Formula & Symmetry & Method & Bulk modulus B_0 [GPa] & measured \\
\hline
SnCo₁₆Si₁₅ & No. 225 & DFT (r2SCAN) & 201 & - \\
AgZn2GaS4 & I-42m & DFT (r2SCAN) & 74 & - \\
MoAl₂O₆ & No. 60 & r2SCAN+U & 233 & - \\
sulfuryl azide fluoride & No. 9 & r2SCAN+rVV10 & 13 & - \\
CdEr₂S₄ spinel & - & r2SCAN+rVV10 & 73 & - \\
Pb₂Tl₂Se₃ & No. 12 & r2SCAN+rVV10 & 27 & - \\
alpha-dinickel orthosilicate & - & r2SCAN+U+rVV10 & 167 & bulk modulus = 165.3 GPa (olivine, single crystal, 298 K, adiabatic, Hill average of single-crystal constants, Brillouin scattering) \\
Bi₃Sr₅O & No. 140 & r2SCAN+rVV10 & 35 & - \\
Nb₃Se₄ & No. 176 & r2SCAN+rVV10 & 82 & - \\
Al₇Ti₆ & No. 166 & DFT (PBEsol) & 120 & - \\
ZnNi₃La₃ & No. 63 & DFT (PBEsol) & 75 & - \\
Lu₅Si₃N & No. 193 & DFT (r2SCAN) & 99 & - \\
V₂GdO₄ & No. 141 & r2SCAN+rVV10 & 185 & - \\
Sn₂CdMgAs₄ & No. 82 & r2SCAN+rVV10 & 56 & - \\
L12 AlPt₃ & - & DFT (r2SCAN) & 248 & - \\
Ni₁₃Mg₂Ca₃ & No. 166 & DFT (r2SCAN) & 122 & - \\
PrGeSi & No. 74 & DFT (r2SCAN) & 76 & - \\
MoNb₃ & No. 225 & DFT (r2SCAN) & 197 & Nb0.75Mo0.25 (alloy, Im-3m): bulk modulus = 188.8 GPa (298 K, ultrasonic pulse superposition) \\
RhSrSb & No. 62 & DFT (r2SCAN) & 72 & - \\
Co₁₀Sr₁₂O₂₇ & No. 1 & DFT (r2SCAN) & 102 & - \\
silicon monoselenide & No. 62 & r2SCAN+D4 & 24 & - \\
HoSbTe₃ & No. 160 & r2SCAN+rVV10 & 32 & - \\
AlHf₃N & No. 63 & DFT (r2SCAN) & 163 & AlHf3N (phase not stated): bulk modulus = 149 GPa (ceramic) \\
Ca4YTe5 & I4/mmm & r2SCAN+rVV10 & 47 & - \\
Ag₃₂Y₃₁Pr & No. 229 & DFT (r2SCAN) & 72 & - \\
CuRh₂Mg₃ & No. 65 & r2SCAN+rVV10 & 114 & - \\
Pd₄LaCaSi₄ & No. 123 & DFT (r2SCAN) & 121 & - \\
MoSc & No. 129 & r2SCAN+rVV10 & 103 & - \\
W₂Mn₃Ni₃Li₄O₁₆ & No. 8 & r2SCAN+U & 132 & - \\
lanthanum orthoborate & No. 62 & DFT (r2SCAN) & 113 & - \\
fluorite-type NbH2 & Fm-3m & DFT (r2SCAN) & 187 & - \\
Ti3CSb & Cmcm & DFT (r2SCAN) & 144 & - \\